First-principles data

| Crystal | Space group | Case | Functional | Result | measured |
|---|---|---|---|---|---|
| TiSnO | P3m1 | - | HSE | near-Fermi-level density of states (DOS, window half-width ≈ 0.2 eV) 0.328 states/eV per atom; average Fermi velocity 6.024 10⁵ m/s | - |
| ScIr2AuB2 | Cmmm | - | MS0 | near-Fermi-level density of states (DOS, window half-width ≈ 0.2 eV) 0.331 states/eV per atom | - |
| La<sub>2</sub>NiP<sub>2</sub> | I4/mmm | +3% biaxial strain in the (100) plane, other dimensions held | r²SCAN | near-Fermi-level density of states (DOS, window half-width ≈ 0.2 eV) 0.266 states/eV per atom; elastic strain energy 19.70 meV/atom; average of the two in-plane principal stresses (tension taken as positive) 4.018 GPa | - |
| TiNb2Mn3 | P4/mmm | - | GGA-PBEsol | near-Fermi-level density of states (DOS, window half-width ≈ 0.2 eV) 0.724 states/eV per atom; spin polarisation in the vicinity of the Fermi level -11.49 %; G<sub>H</sub> 87.73 GPa; E<sub>VRH</sub> 232.5 GPa; elastic stiffness coefficient c<sub>11</sub> 419.4 GPa; elastic stiffness coefficient c<sub>12</sub> 124.4 GPa | - |
| Zn<sub>3</sub>RhGa<sub>2</sub> | Immm | - | optB86b-vdW | near-Fermi-level density of states (DOS, window half-width ≈ 0.2 eV) 0.346 states/eV per atom | - |
| Ir3Pb2Al | P4/mmm | - | r2SCAN-L | near-Fermi-level density of states (DOS, window half-width ≈ 0.2 eV) 0.480 states/eV per atom | - |
| rutile RuO<sub>2</sub> | - | - | HSE | near-Fermi-level density of states (DOS, window half-width ≈ 0.2 eV) 0.182 states/eV per atom | - |
| Ta3Cr | P4/mmm | - | OFR2 | near-Fermi-level density of states (DOS, window half-width ≈ 0.2 eV) 1.299 states/eV per atom; average Fermi velocity 4.567 10⁵ m/s | - |
| CaMg2Al2 | I4/mmm | - | r²SCAN | near-Fermi-level density of states (DOS, window half-width ≈ 0.2 eV) 0.441 states/eV per atom | - |
| Ta<sub>2</sub>Mn<sub>3</sub>Be | R-3m | - | PBEsol+SOC | near-Fermi-level density of states (DOS, window half-width ≈ 0.2 eV) 1.179 states/eV per atom | - |
| AgZn<sub>4</sub> | C2/m | - | r²SCAN | near-Fermi-level density of states (DOS, window half-width ≈ 0.2 eV) 0.263 states/eV per atom; orientationally averaged unscreened plasma frequency 8.536 eV; orientationally averaged ρλ figure of merit 9.370 10⁻¹⁶ Ω m² | - |
| NaNiO<sub>2</sub> | P2<sub>1</sub>/c | +3% shear strain between [100] and [010] | GAM | near-Fermi-level density of states (DOS, window half-width ≈ 0.2 eV) 0.220 states/eV per atom; spin polarisation in the vicinity of the Fermi level 99.26 %; largest atomic spin magnetic moment 0.703 μB | unstrained NaNiO2 (monoclinic Jahn-Teller distorted layered structure, C2/m): ordered moment = 1 μB (powder, for Ni, neutron diffraction) |
| TaNbNi2 | P4/mmm | on the lattice of TaNbRu2 | DFT-LDA | near-Fermi-level density of states (DOS, window half-width ≈ 0.2 eV) 1.425 states/eV per atom; average Fermi velocity 2.537 10⁵ m/s | - |
| Al<sub>3</sub>B<sub>2</sub>P<sub>3</sub>N<sub>2</sub> | R3m | - | rMS-RPBEl | near-Fermi-level density of states (DOS, window half-width ≈ 0.2 eV) 0.097 states/eV per atom | - |
| Pd<sub>2</sub>In<sub>3</sub> | P-3m1 | -1.6% biaxial strain in the (0001) plane | optB86b-vdW | near-Fermi-level density of states (DOS, window half-width ≈ 0.2 eV) 0.292 states/eV per atom | - |
| CuAl | P4/mmm | - | AM05 | near-Fermi-level density of states (DOS, window half-width ≈ 0.2 eV) 0.299 states/eV per atom; average Fermi velocity 8.779 10⁵ m/s | - |